Simulation summary

Cs2RbTcO4 [I-42m, tetragonal] / DFT-HSE06 / volume 24.3 Å³ per atom
Sn3GeTe4 [Amm2, orthorhombic] / vdW-DF / volume 37.4 Å³ per atom
SnGeSe4 [C2/c, monoclinic] / rVV10 (remark: doubtful: it relaxed to a cell whose proportions differ from the given one's by over 8%) / volume 25.4 Å³ per atom
γ′-Fe3NiN / DFT-PBEsol / volume 10.2 Å³ per atom
ZnSnSbBi [R3m, rhombohedral] / DFT-r2SCAN / volume 33.1 Å³ per atom
Pd7InSb2 [I4/mmm, tetragonal] / DFT-PBEsol / volume 17.5 Å³ per atom
La5Au [P4/mmm, tetragonal] / DFT-r2SCAN / volume 33.3 Å³ per atom
La2Sc2N2O3 [Cm, monoclinic] / DFT-r2SCAN / volume 15.8 Å³ per atom
Ga3AlN3As [Pm, monoclinic] / DFT (LDA) / volume 13.4 Å³ per atom
Hf3TiS8 [R-3m, rhombohedral] / DFT-PBEsol / volume 21.3 Å³ per atom
Ag4Cd2SiGeS8 [Pm, monoclinic] / DFT (LDA) / volume 21.4 Å³ per atom
Ti4CuAg5 [Amm2, orthorhombic] / DFT-HSE06 / volume 16.9 Å³ per atom
GeGaSbSe [P3m1, trigonal] / rVV10 (remark: doubtful: it relaxed to a cell whose proportions differ from the given one's by over 8%) / volume 28.1 Å³ per atom
InAl2PSb2 [Imm2] / DFT-HSE06 / volume 27.8 Å³ per atom
CsCNSe [Pnma, orthorhombic] / DFT-PBEsol / volume 27.1 Å³ per atom
HfSn2SiO8 [Immm, orthorhombic] / r2SCAN+D3(BJ) / volume 11.1 Å³ per atom
anti-ReO3-type sodium nitride / DFT-r2SCAN / volume 26.2 Å³ per atom; vs experimental value: volume = 26.37 Å³/atom (293 K, diffraction)
BaCa [P4/nmm] / DFT-r2SCAN / volume 53.6 Å³ per atom
Ta3Pt [Pm-3n] / MACE-MPA-0 (machine-learned potential) / volume 17.1 Å³ per atom
Sn2SbTeSe3 [C2, monoclinic] / DFT-r2SCAN / volume 30.0 Å³ per atom
ZrAuIn2 [P4/mmm] / DFT-PBEsol / volume 20.0 Å³ per atom
InAlGa2P3As [Pm] / mBEEF / volume 22.3 Å³ per atom
Mn2Fe3Pd3Ni2 [P4mm, tetragonal] / SevenNet-0 (machine-learned potential) (remark: not the ground state; doubtful: it relaxed to a cell whose proportions differ from the given one's by over 8%) / volume 12.6 Å³ per atom
MgPb3Te3Se [P1, triclinic] / MACE-MPA-0 (machine-learned potential) / volume 31.8 Å³ per atom
Mn3Fe3Co [R3m, rhombohedral] / DFT-r2SCAN (remark: not the ground state; doubtful) / volume 13.1 Å³ per atom
ZrTiTe6 [P-1, triclinic] / rVV10 / volume 29.5 Å³ per atom
MgIn2CuAl3Ge2 [Amm2, orthorhombic] / PET-OMat-S (machine-learned potential) / volume 19.2 Å³ per atom
Pb3Sn2SeTe4 [Imm2, orthorhombic] / CHGNet 0.3.0 (machine-learned potential) / volume 33.4 Å³ per atom
Sc4As2SbSe [P2/m, monoclinic] / DFT-PBEsol / volume 21.0 Å³ per atom
Ni3SnSe4 [Amm2, orthorhombic] / PET-OMat-S (machine-learned potential) / volume 21.6 Å³ per atom
CuHg2InSe4 [Cm, monoclinic] / DFT-PBEsol / volume 26.3 Å³ per atom
V8Pd [I4/mmm] / DFT-r2SCAN / volume 13.4 Å³ per atom